Benchmark for C10H8Cl2O4 (P-1)

### Volume
| source | value | notes |
|---|---|---|
| r²SCAN+rVV10 | 10.64 Å³/atom | calculated |
| expt. | 11.64 Å³/atom | 295 K, diffraction |